Crystal & Space group & System & Method & Remark & Result & lab value \\
\hline
Nd₂CN₂O₂ & P3̄m1 & - & HSE06 & - & computed band gap 4.56 eV & - \\
barium zirconium oxide (BaZrO₃) & I4/mcm & O-site C (6-fold site), 1-in-24 replacement & HISS & - & computed widest gap near the Fermi level 2.998 eV; computed gap between filled and empty levels 2.998 eV; net spin moment of the cell 2 μB; largest spin moment on one atom 1.206 μB & undoped BaZrO3 (perovskite, Pm-3m): band gap 5.0 eV (powder, optical spectroscopy) \\
Ba₂TlNbO₆ & R3̄ & - & HSE06 & - & computed widest gap near the Fermi level 3.622 eV; computed gap between filled and empty levels 3.622 eV & - \\
TaMo3Se4Te4 & Cm & neutral O interstitial, 24-atom cell & r²SCAN-L & - & density of states within about 0.4 eV of the Fermi level 0.287 states/eV per atom & - \\
Mg₃Zn₃S₅Se & Cm & (010) facet, film thickness 5.9 Å & HSE12 & - & computed smallest direct gap 3.994 eV & - \\
Pb₇S₂Se₂Te₃ & C2/m & neutral Pb vacancy (site 1 of 4), supercell of 42 atoms & PBEsol & - & computed widest gap near the Fermi level 0.591 eV; computed gap between filled and empty levels 0.000 eV & - \\
Ba2CdSb2 & Cmc21 & (100) surface, 7.3 Å film & HSE06 & - & computed band gap 0.89 eV & - \\
ScRh2NiB & P4/mmm & Ru substituting for Rh, 1 in 12 & r²SCAN & - & substitution energy 0.81 eV & - \\
Pt₅NiGeSi₂ & Amm2 & (010) facet, film thickness 17.3 Å & BEEF-vdW & - & work function 5.29 eV & - \\
V₄W & R3̄m & (101̄1) facet, film thickness 10.6 Å & r²SCAN & - & density of states within about 0.2 eV of the Fermi level 1.234 states/eV per atom & - \\
CdIn2O4 & I41/amd & Ni substituting for Cd, 1 in 4 & r²SCAN+rVV10 & doubtful: the run may have ended in a false, metastable or unconverged electronic or spin state & net spin moment of the cell 2.074 μB; largest spin moment on one atom 1.682 μB & - \\
VPd₃ & Pm3̄m & Pd-site Mg, 1-in-24 replacement & PBEsol & doubtful & net spin moment of the cell 11.1 μB & - \\
zinc monoxide (ZnO) & I4/m & (110) facet, film thickness 5.8 Å & HSE06 & - & computed smallest direct gap 3.236 eV & bulk ZnO (wurtzite, P63mc): band gap 3.37 eV (bulk) \\
BaCu₂In & R3̄m & (112̄0) facet, film thickness 4.5 Å & r²SCAN & - & surface energy 0.77 J/m2 & - \\
Zr₃Ir₂RhAl₃ & P31m & neutral Al vacancy, supercell of 27 atoms & HISS & - & density of states within about 0.4 eV of the Fermi level 0.418 states/eV per atom & - \\
SrAuAg & Pnma & La substituting for Sr, 1 in 8 & MACE-MPA-0 (machine-learned potential) & - & substitution energy -0.09 eV & - \\
Ti5SiO12 & P1 & - & rigid-ion Morse (force field) & - & elastic Debye temperature 329.9 K & - \\
Co₃Al₄ & R3̄m & (0001) facet, film thickness 12.8 Å & r²SCAN & - & work function 4.51 eV & - \\
CaMgAu₂ & R3̄m & (112̄0) facet, film thickness 9.3 Å & r²SCAN+SOC & - & density of states within about 0.2 eV of the Fermi level 0.439 states/eV per atom & - \\
UPd2S4 & C2/c & P substituting for S, 1 in 16 & LDA & - & computed gap between filled and empty levels 0.000 eV & - \\
rock-salt zirconium(III) nitride & - & - & SCAN & - & density of states within about 0.4 eV of the Fermi level 0.320 states/eV per atom & - \\
Sc₂AlNbO₇ & Cm & - & HSEsol & - & computed smallest direct gap 6.004 eV & - \\
Zr₃CoGe₂ & Pnma & (001) facet, film thickness 5.2 Å & HSE06 & - & work function 3.82 eV & - \\
Pd₂Sn & P6̄2m & (101̄0) facet, film thickness 19.2 Å & HSE06 & - & work function 4.62 eV & - \\